Simulation summary

[r2SCAN+D4] InAlS₃ (Cm, #8), 2D sheet, N = 3 layers: calculated band gap Eg = 1.28 eV
[r2SCAN] NaBiS₂ (R3̄m, #166), (112̄0) slab, d_slab = 8.1 Å: calculated band gap Eg = 2.18 eV [measured: NaBiS2 (alloy, Fm-3m): band gap = 1.4 eV (nanostructure, optical absorption)]
[PBEsol] In2GaPAs2 (P3m1), (11-20) surface, 4.2 Å film: calculated band gap Eg = 1.62 eV
[r2SCAN] Fe₃Co₂Ir₂In (Pmmm, #47): calculated band gap Eg = 0.00 eV
[PBEsol] Cd₂Hg₃Se₂Te₃ (Imm2, #44), (100) slab, d_slab = 9.0 Å: calculated band gap Eg = 0.71 eV
[PBEsol] NaLaHfSnO₆ (I4̄, #82): calculated band gap Eg = 4.02 eV
[PW91] CuBiTeSe (Pmc2₁, #26), (010) slab, d_slab = 4.4 Å: calculated band gap Eg = 0.81 eV
[PBE+rVV10L] Pb₃SeTe₂ (I4/mmm, #139), (110) slab, d_slab = 12.7 Å: calculated band gap Eg = 0.94 eV
[PBE0@PBE] M'-YTaO4 (P2/c), (010) surface, 5.5 Å film: calculated band gap Eg = 7.32 eV [measured: YTaO4 (P2/c): optical gap = 5.1 eV (at an unstated temperature, from absorption and luminescence, on a powder)]
[HSE03] rocksalt PbTe (Fm3̄m, #225), (001) slab, d_slab = 9.6 Å: calculated band gap Eg = 1.06 eV [measured: bulk PbTe (rock salt, Fm-3m): band gap = 0.32 eV (300 K)]
[PBEsol] CSi2 (Imma), (110) surface, 6.4 Å film (remark: doubtful: the gap is so narrow that the bands may be crossed or inverted): calculated band gap Eg = 0.08 eV
[optB88-vdW] NaCl-type HfC: calculated band gap Eg = 0.00 eV
[HSE06] Sr₂NF (R3̄m, #166): calculated band gap Eg = 2.50 eV
[PBEsol] Ga3Al2Sb5 (R3m): calculated band gap Eg = 0.24 eV [measured: Al0.4Ga0.6Sb (alloy, F-43m): band gap = 1.16 eV (300 K, cast ingot, p-type 8.6e17 to 2.8e18 cm-3, optical)]
[rVV10] ordered NiP₀.₅As₀.₅ (P6̄m2, #187): calculated band gap Eg = 0.00 eV
[PBE] ilmenite-type MgSnO3 (R-3), (0001) surface, 18.8 Å film: calculated band gap Eg = 2.94 eV [measured: MgSnO3 (phase not stated): optical gap = 3.38 eV (film, direct allowed, spray-deposited from 1:1 Mg:Sn solution, annealed at 500 C, Tauc plot)]